First-principles data

marcasite-type RuSb$_2$
functional: DFT (PBEsol)
mean atomic volume: 21.0 Å³ per atom
expt.: volume = 21.05 Å³/atom (diffraction)

ordered Sn$_{0.5}$Ge$_{0.5}$BiSbTe$_4$ (P2)
functional: PET-OMat-S (machine-learned potential)
remark: doubtful: the cell and its end members may not have kept one structure
ΔE$_{mix}$ vs. P2 GeBiSbTe$_4$ and P2 SnBiSbTe$_4$: 2.394 meV/atom

ordered Ge$_{1.5}$SnSi$_{0.5}$N$_4$ (Pm)
functional: rev-vdW-DF2
formation enthalpy: -0.01 eV per atom

YLu3O6 (R3)
functional: DFT (PBEsol)
formation enthalpy: -3.58 eV per atom